First-principles data

Calculations on HgIn$_{4}$Te$_{3}$ (space group Cmmm) with PET-OMat-S (machine-learned potential) yield a volume of 31 Å³/atom.
With SevenNet-0 (machine-learned potential), we obtain for Cd5CrNi2O8 (space group P4/mmm) a volume of 12 Å³/atom.
Calculations on AsCl$_{5}$ (space group P6$_{3}$/mmc) with LDA yield a volume of 25 Å³/atom.
Calculations on CaSrO$_{4}$ (space group C2/m) with MACE-MPA-0 (machine-learned potential) (remark: doubtful: it relaxed to a cell whose proportions differ from the given one's by over 8%) yield a volume of 14 Å³/atom.
With rVV10, we obtain for C$_{14}$H$_{14}$N$_{4}$O$_{4}$ (space group P$\bar{1}$) a volume of 9 Å³/atom. Measurements on it find a volume of 9.93 Å³/atom (298 K, diffraction).
Calculations on Hf3Ta2WN6 (space group P3m1) (-3% uniaxial strain along [11-20]) with PET-MAD-S 1.6 (machine-learned potential) yield a volume of 11 Å³/atom.
With PBEsol, we obtain for CoTaTi (space group Fmmm) a volume of 15 Å³/atom.
With PBEsol, we obtain for tetragonal zircon BiVO4 (space group I41/amd) (+0.75% uniaxial strain along [001]) a volume of 14 Å³/atom. When unstrained BiVO4 (I41/amd) is measured, the volume is 14.63 Å³/atom (diffraction).
Calculations on Pt$_{2}$LaGeSb (space group P4/nmm) with PET-OMat-S (machine-learned potential) yield a volume of 21 Å³/atom.
With r²SCAN, we obtain for Ga$_{6}$Zn$_{6}$Cr (space group C2/m) a volume of 16 Å³/atom.
Calculations on Al$_{5}$N$_{3}$As$_{2}$ (space group C2) with SevenNet-0 (machine-learned potential) yield a volume of 15 Å³/atom.
With r²SCAN, we obtain for SnLi$_{4}$SiS$_{6}$ (space group Cm) a volume of 21 Å³/atom.
Calculations on YAgRb$_{2}$F$_{6}$ (space group Fm$\bar{3}$m) with SevenNet-0 (machine-learned potential) yield a volume of 20 Å³/atom.
With rev-vdW-DF2, we obtain for HfSnTe4 (space group P-3m1) a volume of 31 Å³/atom.
Calculations on CrSc$_{3}$N$_{4}$ (space group P2/c) with PBEsol (remark: not the ground state) yield a volume of 10 Å³/atom.
With PBEsol, we obtain for AlRu$_{5}$Mo$_{4}$ (space group P4/mmm) a volume of 14 Å³/atom.